DFT results

Cd₂TiSnO₆ (space group R3), +1% biaxial strain in the (0001) plane | DFT (PBEsol) | E_strain: 2.122 meV atom⁻¹ | mean in-plane stress σ_∥ (positive = tensile): 3.034 GPa
Ga₄AlP₅ (space group R3m) | DFT (PBE) | ΔH_f: -0.5 eV atom⁻¹
Sn₃PtSe₈ (space group P3̄m1) | rev-vdW-DF2 | unit-cell parameter a: 3.848 Å | unit-cell parameter c: 23.10 Å | mass density: 6.633 g/cm3 | average nearest-neighbor distance ⟨d_NN⟩: 2.695 Å | minimum distance from Se to its nearest neighbors: 2.552 Å | longest Se–X distance (X = first-shell neighbor): 2.749 Å
RhAuPb₄ (space group I422) | DFT (PBE) (remark: without LO-TO splitting) | maximum zone-center phonon frequency (no LO-TO splitting): 127 cm⁻¹
geikielite (MgTiO₃) | rigid-ion Morse (force field) | Voigt–Reuss–Hill shear modulus: 78.90 GPa | modulus of elasticity (Hill average): 204.1 GPa | elastic constant C11: 324.1 GPa | elastic constant C12: 127.8 GPa | elastic constant C13: 81.63 GPa | elastic constant C33: 267.8 GPa
Fe₆CoPt (space group P4/mmm), +1% biaxial strain in the (001) plane | PET-OMat-S (machine-learned potential) | E_strain: 1.277 meV atom⁻¹ | mean in-plane stress σ_∥ (positive = tensile): 1.677 GPa
Ga₆Al₂P₇As (space group P3m1) | DFT (r2SCAN) | directionally averaged hole effective mass (harmonic mean): 0.343 m_e
TiO2(B) (space group C2/m) | GLLB-SC | calculated minimum direct band gap: 5.082 eV; vs measured: TiO2 (anatase, I41/amd): smallest direct gap = 3.5 eV
Ag₂CuAl₂ (space group I4/mmm), on the lattice of Co2CuAl2 | DFT (PBEsol) (remark: doubtful) | electronic DOS in a window of about ±0.2 eV centered on the Fermi energy: 0.199 states/eV per atom
MoFeAl6 (space group C2/m), -1.2% biaxial strain in the (100) plane | DFT (PBEsol) | average volume per atom: 14 Å³ per atom
InGaS₂ (space group I222) | DFT (LDA) | ΔH_f: -0.5 eV atom⁻¹
pseudobrookite MgTi₂O₅, -2% biaxial strain in the (001) plane | rigid-ion Morse (force field) | average volume per atom: 11 Å³ per atom; vs measured: unstrained MgTi2O5 (Cmcm): volume = 11.37 Å³/atom (diffraction)
sinoite (Si₂N₂O) | DFT (PBEsol) | min. optical phonon freq. at Γ (imag. as negative): 175.5 cm⁻¹
TiW2NbO8 (space group Cmm2) | LAK | calculated bandgap energy: 0.0 eV
Sr₂TiNbO₆ (space group P4/mmm) | DFT (PBEsol) | electronic DOS in a window of about ±0.2 eV centered on the Fermi energy: 0.189 states/eV per atom | Voigt–Reuss–Hill shear modulus: 104.3 GPa | modulus of elasticity (Hill average): 263.7 GPa | elastic constant C11: 371.4 GPa | elastic constant C12: 96.19 GPa | elastic constant C13: 94.67 GPa
CoHf₂ (space group Fm3̄m) | DFT (PBE) | min. optical phonon freq. at Γ (imag. as negative): 153.5 cm⁻¹
AlBN₂ (space group Pmm2), at 3 GPa | r2SCAN+D3(BJ) | electron band mass: 0.46 m_e
B₄SbP₃ (space group P4̄3m), +2% biaxial strain in the (110) plane | DFT (PBE) | calculated minimum direct band gap: 0.744 eV
B11 TiCu, +1.5% uniaxial strain along [110] | WC | electronic DOS in a window of about ±0.2 eV centered on the Fermi energy: 0.622 states/eV per atom | Fermi velocity averaged over the Fermi surface: 3.761 10⁵ m/s
Ti₂N₂ClBr (space group Pmm2) | hybrid DFT (HSE06) | calculated minimum direct band gap: 1.581 eV
SrFe₂OS₂ (space group Pmmn) | SCAN | magnetic moment: 1.3 μB per atom
tetragonal Sr₂MgMoO₆, +2.4% uniaxial strain along [100] | revPBE | calculated bandgap energy: 2.3 eV; vs measured: unstrained Sr2MgMoO6 (I4/m): band gap = 2.7 eV (powder, diffuse reflectance)
CuPt-ordered In₂SbAs, +1.2% biaxial strain in the (0001) plane | PET-OMat-S (machine-learned potential) | average volume per atom: 34 Å³ per atom
GaAlBi2 (space group P-4m2) | PET-OMAD-S (machine-learned potential) | bulk modulus B: 41 GPa